crystal	symmetry	functional	remark	V/N [Å³ per atom]	experiment
Ti2W10Al3Cu	Fmm2, no. 42	HSE	-	15.2	-
Cd8Hg2Te3SSe6	Pm, no. 6	GGA-PBEsol	-	29.7	-
Cd4HgSeTe4	Cm, no. 8	PET-MAD-S 1.6 (machine-learned potential)	-	34.0	-
TiSiO4	I4_1md, no. 109	rigid-ion Morse (force field)	-	9.4	-
MgYPd	P-62m, no. 189	PET-MAD-S 1.6 (machine-learned potential)	-	21.8	-
AlSe	R-3m, no. 166	HSE06+D3(BJ)	-	23.9	-
FeCo5Ni2	I4/mmm, no. 139	GGA-PBEsol	-	10.5	-
ZrTiTaGe2	Cmmm, no. 65	PET-OMat-S (machine-learned potential)	-	17.5	-
KSO4	P-1	HSE	doubtful: it relaxed to a cell whose proportions differ from the given one's by over 8%	16.1	volume = 14.60 Å³/atom (diffraction)
Pt3Ni7	Pmm2, no. 25	r²SCAN	-	12.2	-
Sc4SeS3Te2	Cm, no. 8	r2SCAN+rVV10	-	24.3	-
RbCdBiBr2Cl4	C2, no. 5	LDA	-	31.6	-
Ba2TeH2	I4/mmm	HSE	-	26.8	-
Pt2Ni3	Pm, no. 6	MACE-MPA-0 (machine-learned potential)	-	13.1	-
BaNi3	R-3m, no. 166	PET-OMat-S (machine-learned potential)	-	19.7	-
CdZn4S5	Imm2, no. 44	HSE	-	21.0	-
Sr2Mg2SiSn	P21/m	PET-OMAD-S (machine-learned potential)	-	27.2	-
CaC2N2S2	C2/c	GGA-PBEsol	-	16.7	volume = 17.37 Å³/atom (diffraction)
NaPSe3	P-1, no. 2	PET-OMat-S+D3(BJ) (machine-learned potential)	-	24.6	-
Ta2Co	I4/mcm, no. 140	GGA-PBEsol	-	15.1	volume = 15.49 Å³/atom (diffraction)
Mg2Hf2Pt3	R-3m	r2SCAN+D3(BJ)-ATM	-	18.7	-
Mg2Cd2ZnS5	Cm, no. 8	HSE	-	23.2	-
CaMg5Cu2	Immm, no. 71	r²SCAN	-	21.5	-
Au4Ag5	I4/mmm, no. 139	PET-OMat-S (machine-learned potential)	-	17.8	-
ScZrFeSi2	C2/m, no. 12	MACE-MPA-0 (machine-learned potential)	-	16.0	-
HgZnSe2	Pmn2_1, no. 31	HSE	-	26.1	-
Zn2Sn2P3Sb	P1, no. 1	r²SCAN	-	24.6	-
AcLaTl2Se4	P2/m, no. 10	GGA-PBEsol	-	31.9	-
MgGaAlSe2TeS	P1, no. 1	revM06	-	26.2	-
AgCo4MnTe8	F-43m, no. 216	GGA-PBEsol	-	22.3	-
Sc6Si2GeBr6	C2/m, no. 12	r2SCAN+D3(BJ)	-	24.4	-
Hf3TiMo2C4N2	C2, no. 5	HSE	-	11.1	-